DFT results

Within PET-MAD-S 1.6 (machine-learned potential), Au2In (space group No. 38) (biaxially strained by -1.5% in the (001) plane) is found to have a volume of 19.7 Å³ per atom.

In experiments on unstrained I6PtRb2 (Fm-3m), the volume is 39.20 Å³/atom (diffraction). vacancy-ordered double perovskite I6PtRb2 (biaxially strained by -3% in the (001) plane) was studied in r²SCAN, where its volume equals 39.6 Å³ per atom.

4H-SiC (space group P63mc) (+1.2% shear strain between [11-20] and [1-100]) was studied in GGA-PBEsol, where its energy relative to the unstrained cell equals 0.891 meV/atom and its shear stress equals 2.294 GPa.

Within r²SCAN, a nanosheet of H6Na2Se6Sn is found to have an ionization potential of 5.64 eV.

Within PET-OMAD-S (machine-learned potential), MgO2Zn (space group No. 156) (biaxially strained by +3% in the (0001) plane) is found to have a volume of 12.0 Å³ per atom.

La2InPbSi2 (space group Imm2) was studied in GGA-PBEsol, where its density equals 6.984 g/cm³, its mean distance to the nearest neighbour equals 2.820 Å, its lattice constant a equals 4.248 Å, its lattice constant b equals 4.314 Å, its lattice constant c equals 17.02 Å and its mean distance from the In site to its 3 nearest neighbours equals 2.578 Å.

C8NbTa7 (space group No. 12) (biaxially strained by +1% in the (001) plane) was studied in GGA-PBE, where its density of states within about 0.4 eV of the Fermi level equals 0.329 states/eV per atom, its energy relative to the unstrained cell equals 4.362 meV/atom and its mean in-plane stress, positive in tension equals 6.189 GPa.

As measured, N4Si3 (Fd-3m) has a band gap of 5.05 eV. Within GFN1-xTB (tight binding), beta-N4Si3 (space group No. 176) is found to have a calculated smallest direct gap of 5.208 eV.

Within GGA-PBE, HfTa2O6 (space group P-3m1) is found to have a density of states within about 0.2 eV of the Fermi level of 0.330 states/eV per atom.

Within HSE06@PBE, HfO4Sn (space group No. 65) is found to have a calculated band gap of 4.18 eV.

C3Sn2Zn2 (space group No. 160) was studied in SevenNet-l3i5 (machine-learned potential) (remark: without LO-TO splitting), where its highest zone-center phonon frequency equals 685 cm⁻¹.

zinc-blende HgSe (space group F-43m) (+1.5% biaxial strain in the (001) plane) was studied in r²SCAN, where its lowest optical phonon at the zone centre (negative if imaginary) equals 109.1 cm⁻¹.